Computed values

Q: What does r2SCAN+rVV10 give for ReN2Cl4 in I4/m, tetragonal?
A: The formation energy is -0.58 eV/atom.

Q: What does r2SCAN give for MnCu3O5 in P-1, triclinic?
A: The formation energy is -1.01 eV/atom.

Measurements on ZnS (F-43m) find a formation enthalpy of -205.98 kJ/mol, or -1.0674 eV/atom (sphalerite, 298.15 K).
Q: What does HSE06 give for zincblende zinc sulfide?
A: The formation energy is -0.97 eV/atom.

Q: What does HSEsol give for Cs3Cu3Sb2 in C2/m?
A: The formation energy is -0.24 eV/atom.

Q: What does r2SCAN give for CsCoO2 in I-42d?
A: The formation energy is -1.42 eV/atom.

When MnFe2O4 (Fd-3m) is measured, the formation enthalpy is -1.82 eV/atom (298 K, thermochemical tables).
Q: What does r2SCAN+U+rVV10 give for MnFe2O4 in Cmcm?
A: The formation energy is -1.76 eV/atom.

Task: estimate the r2SCAN+U+rVV10 result for MoLiO2 in Fd-3m, cubic.
Answer: formation energy -1.99 eV/atom

Task: estimate the r2SCAN result for Ag2RbBS3 in Pmmn, orthorhombic.
Answer: formation energy -0.61 eV/atom

Task: estimate the r2SCAN result for RuLi7O6 in R3, rhombohedral.
Answer: formation energy -1.86 eV/atom

Q: What does PBE give for C15 V2Zr in Fd-3m, cubic?
A: The formation energy is 0.04 eV/atom.

Q: What does r2SCAN+rVV10 give for BaLaCuS3 in Cmcm?
A: The formation energy is -2.00 eV/atom.

Task: estimate the PBE result for NbAlMg2O6 in R3, rhombohedral.
Answer: formation energy -2.77 eV/atom